DFT results

With PBE+U, we obtain for Eu1 Fe10 W2 [Immm] a net magnetic moment μ of 0.88 μB per atom.

With PBE, we obtain for Cl3 K4 P3 [Cm] a volume of 41.4 Å³ per atom.

With LDA, we obtain for Al3 Ga2 P5 [R3m] a calculated lowest direct band-gap energy E_dir of 1.927 eV.

Calculations on ilmenite-type LN with MACE-MPA-0 (machine-learned potential) yield a ΔE relative to C2/m of -31.80 meV/atom.

With HSE06@PBE, we obtain for boron monophosphide (BP) [F-43m] (on the lattice of BAs) a calculated band gap Eg of 2.15 eV. Experimentally, unstrained BP (F-43m) has a band gap of 2.0 eV (300 K).

Calculations on CuAu-I-type IrMn (-2.4% biaxial strain in the (110) plane) with PBE yield a lattice strain Δd/d0 of the (110) planes of 1.767 %.

With PBEsol, we obtain for Al3 N8 Nb3 [Pm] a volume of 13.2 Å³ per atom.

Calculations on Ag1 Cl2 Cu1 [P3m1] (on the lattice of AgCuBr2) with SevenNet-l3i5+D3(BJ) (machine-learned potential) (remark: without LO-TO splitting) yield a highest phonon wavenumber at q = 0 (without LO–TO splitting) of 206 cm^-1.

With PBEsol, we obtain for PtNi5Ge2Si4 [Pm] (-1.5% biaxial strain in the (010) plane) a longest Si bond length in the first coordination shell of 2.763 angstrom and a lattice strain Δd/d0 of the (010) planes of 2.038 %.

Calculations on Ge1 Sn2 [P-3m1] (at 1.5 GPa) with PBE yield a mean density of states in a window of roughly ±0.2 eV centred on EF of 0.094 states/eV per atom.

With PBE+D3(BJ), we obtain for Al2SeS [P-6m2] a static dielectric constant of 8.3.

Calculations on Ge3 N8 Si2 Sn1 [Pm] with PET-MAD-S 1.6 (machine-learned potential) yield an incompressibility of 187 GPa.

With HSE06, we obtain for Pb1 Te2 Zn1 [P-4m2] (on the lattice of CdZnTe2) a calculated band gap Eg of 0.29 eV.

With PBE0, we obtain for Al2 Lu1 O6 Y1 [P-3m1] a calculated lowest direct band-gap energy E_dir of 6.553 eV.

Calculations on N3 Ru2 Zr1 [P-3m1] with PBEsol yield a density of 9.228 g cm⁻³, an average distance from each atom to its closest neighbor of 2.137 angstrom, a lattice parameter along the a axis of 3.241 angstrom, a lattice constant c of 6.635 angstrom and an average distance from the Ru site to its 6 nearest neighbors of 2.136 angstrom.

Calculations on Al3 As2 Sb1 [P3m1] with LDA yield a volume of 24.3 Å³ per atom.

Calculations on NaNO2 [Imm2] with LDA yield a volume of 12.1 Å³ per atom. In the lab, NaNO2 (Imm2) shows a volume of 13.83 Å³/atom (diffraction).

With LDA, we obtain for TlGaSTe [Fmmm] (at 1 GPa) a mean density of states in a window of roughly ±0.2 eV centred on EF of 0.241 states/eV per atom.

With PBEsol, we obtain for ilmenite-type sodium niobium oxide a volume of 12.8 Å³ per atom. When it is measured, the volume is 12.83 Å³/atom (diffraction).

Calculations on Mo1 Se2 V1 [P-3m1] with MACE-MPA-0 (machine-learned potential) yield a volume of 16.4 Å³ per atom.

Calculations on Ge1 Pt1 Ru1 Si1 [P2₁] (-2.25% biaxial strain in the (010) plane) with PBEsol yield a calculated band gap Eg of 0.00 eV.

With BLYP, we obtain for BaHfSi3O9 [P-6c2] (+1.6% biaxial strain in the (0001) plane) (remark: doubtful) a hole conductivity effective mass (directional harmonic mean) of 2.748 mₑ.

Calculations on Al1 In1 Mn2 Sn2 [P4mm] (spins alternating (001) planes) with PBE yield a volume of 19.7 Å³ per atom.

Calculations on Fe2 Y1 [P6₃/mmc] (spins ferromagnetic) with r2SCAN yield a net magnetic moment μ of 1.26 μB per atom. In the lab, Fe2 Y1 (Fd-3m) shows a saturation moment per atom of 0.967 μB (0 K).

With HSEsol, we obtain for O16 Si3 Sn9 [C222] (+3% biaxial strain in the (001) plane) a calculated lowest direct band-gap energy E_dir of 2.455 eV.

Calculations on C1 Ge5 Sn2 [R3m] with r2SCAN yield a volume of 22.5 Å³ per atom.

Calculations on a sheet of AlSe (+1.5% uniaxial strain along a shortest lattice vector) with r2SCAN yield a hole conductivity effective mass (directional harmonic mean) of 0.735 mₑ, a strain energy of 1.465 meV/atom and a uniaxial stress (tension positive) of 0.674 N/m.

With SevenNet-0 (machine-learned potential), we obtain for HgZnSe2 [P3m1] an elastic stiffness c44 of 11.06 GPa, an isotropic Poisson ratio (VRH) of 0.369, a longitudinal wave velocity of the polycrystalline aggregate of 3.186 km s⁻¹, a polycrystalline shear wave velocity of 1.453 km s⁻¹ and a θD from the mean sound velocity of 162.3 K.

With PBEsol, we obtain for InAuSb2 [P-4m2] a formation energy per atom of 0.08 eV per atom.

With LDA, we obtain for Al1 In2 N3 [I-4m2] a hole conductivity effective mass (directional harmonic mean) of 0.249 mₑ, a Hill shear modulus of 65.89 GPa, a Young's modulus E in the Hill approximation of 173.4 GPa, an elastic stiffness c11 of 271.3 GPa and an elastic stiffness c12 of 66.55 GPa.

With r2SCAN, we obtain for ZnGa2GeO6 [P-6m2] a formation energy per atom of -1.69 eV per atom.

Calculations on SnSi7 [Cm] (on the lattice of SnGe7) with PBEsol yield an average distance from each atom to its closest neighbor of 2.464 angstrom and an average distance from the Si site to its 4 nearest neighbors of 2.491 angstrom.